Calculations on a (100) slab of changchengite (BiIrS) with r²SCAN yield a surface energy per unit area of 0.99 J/m^2.
With HSE, we obtain for Cl3 Ho2 O1 (C2/m, monoclinic) (remark: without spin-orbit coupling) a HSE06 conduction-band complexity factor of 1.5, a smallest principal electron effective mass (HSE06) of 1.34 m₀, an effective mass m* of electrons along the axis of largest mass from the HSE06 hybrid functional of 30.86 m₀, a minimum same-k energy spacing from the lowest conduction band to the next near the conduction band minimum in HSE06 of 0.57 eV, an assured N_v*K* for electrons (HSE06) of 1.4 and an assured electron density-of-states effective mass (HSE06) of 2.31 m₀.
With r²SCAN, we obtain for Au2 Cu9 Pd2 Sb2 Zn3 (I4/mmm, tetragonal) a ΔH_f of -0.12 eV atom⁻¹.
Calculations on As1 Cd2 In1 Te2 (Pmn2_1, orthorhombic) with r2SCAN+rVV10 yield a ΔH_f of -0.44 eV atom⁻¹.
With r²SCAN, we obtain for the (011) surface of La7Sc8ThO24 (Pm) a surface energy per unit area of 1.22 J/m^2.
With r2SCAN+D4, we obtain for As4 Si1 Te7 (P-3m1, trigonal) a magnetization M of 0.00 μB per atom.
With r²SCAN, we obtain for B4 Co4 Y1 (P4_2/n, tetragonal) (remark: the magnetic order is undecided) a magnetization M of 0.00 μB per atom.
With r²SCAN, we obtain for a (100) slab of Ge4 Sc1 Ta1 (Amm2, orthorhombic) (remark: on (100), next to Ge and Ta) a DFT-r2SCAN energy of side-by-side H2 dissociation products of -0.24 eV.
With HSEsol, we obtain for Ge1 Hf1 O4 (C2, monoclinic) a ΔH_f of -2.75 eV atom⁻¹.
Calculations on Al14 Mn12 Pb3 (P4/mmm, tetragonal) with r²SCAN yield a magnetization M of 0.00 μB per atom.
Calculations on a (120) slab of Mg1 Ni1 O6 Si2 (P2_1/c, monoclinic) with r2SCAN+U yield a surface energy per unit area of 1.25 J/m^2.
With r²SCAN, we obtain for Cs2CuSbO4 (P21/m) a ΔH_f of -1.43 eV atom⁻¹.
Calculations on Bi17 O34 W3 (P1, triclinic) with r2SCAN+U yield a density of 8.83 g/cc and a decomposition energy ΔE_d (compound minus competing phases) of 49 meV atom⁻¹.
Calculations on Ga4 Mg9 Ni6 O21 (P1, triclinic) with HSE yield a mean atomic volume of 9.5 A^3/atom.
Calculations on Cs8 H1 N21 O1 (Pmm2, orthorhombic) with r²SCAN yield a mean atomic volume of 22.2 A^3/atom.
With r²SCAN, we obtain for a (10-10) slab of As2 Hf1 Mg1 (P-3m1, trigonal) a surface energy per unit area of 1.03 J/m^2.
With the study of doping limits (r2SCAN+rVV10, against HSE06's band edges), we obtain for C1 Ca4 N4 (Pnma, orthorhombic) a VBM-referenced Fermi energy at the hole-doping limit of 0.57 eV, an E_C − E_F at the n-type doping limit of 0.34 eV and a larger of the doping-limit offsets E_C − E_lim(n) and E_lim(p) − E_V of 0.57 eV.
Calculations on the (001) surface of BaMg2Bi2 (I4/mmm) with r2SCAN+rVV10 yield a surface energy per unit area of 0.53 J/m^2.
With r²SCAN, we obtain for Mn1 N4 Ti3 (P4/mmm, tetragonal) a bulk modulus of 262 GPa.
With r2SCAN+U ΔSCF, scaled to measurement, we obtain for Cs2BaSrH6 (P21/c) an estimated lowest 4f→5d absorption energy of Ce³⁺ of 2.34 eV.
With r2SCAN+U+rVV10, we obtain for Cu1 I2 O2 Sr2 (I4/mmm, tetragonal) a barrier height for layer gliding of 4.86 meV/Å^2 and a barrier height for layer gliding (at the higher-barrier gap where there are two) of 4.86 meV/Å^2.
With r²SCAN, we obtain for Ga1 Ir2 (Pnma, orthorhombic) a bulk modulus of 278 GPa.
Calculations on Cu1 Nb1 O1 Rb2 Te3 (P2_1/c, monoclinic) with r²SCAN yield a computed VBM–CBM gap of 1.61 eV.
With r2SCAN+rVV10, we obtain for v_{Te}[0] in Cd1 Mn2 Te4 Zn1 (I-42m, tetragonal) (Te-rich regime) an energy of formation of 3.21 eV.
With r²SCAN, we obtain for α-La a mean atomic volume of 37.3 A^3/atom. As measured, it has a volume of 37.42 Å³/atom (diffraction).
With r²SCAN, we obtain for Hg2 In3 Li3 S15 Zn7 (Cm, monoclinic) a ΔH_f of -0.91 eV atom⁻¹.
With HSE, we obtain for Be4PoSe3 (Pm) a computed VBM–CBM gap of 1.91 eV.
With r2SCAN+rVV10, we obtain for Ba2 F1 In1 Sb2 (P2_12_12_1, orthorhombic) a density of 5.68 g/cc, a decomposition energy ΔE_d (compound minus competing phases) of -20 meV atom⁻¹ and an E_coh per atom of 4.05 eV atom⁻¹.
With r2SCAN+rVV10, we obtain for Ga5 N1 O6 (C2/m, monoclinic) a magnetization M of 0.00 μB per atom.
Calculations on SbTe5 (C2221) with r2SCAN+rVV10 yield a ΔH_f of -0.01 eV atom⁻¹.
Calculations on Cu1 Na1 S4 Ta2 (R3m, rhombohedral) with HSEsol yield a ΔH_f of -1.19 eV atom⁻¹.
With r²SCAN, we obtain for VNiSi (P-62m) a computed VBM–CBM gap of 0.00 eV.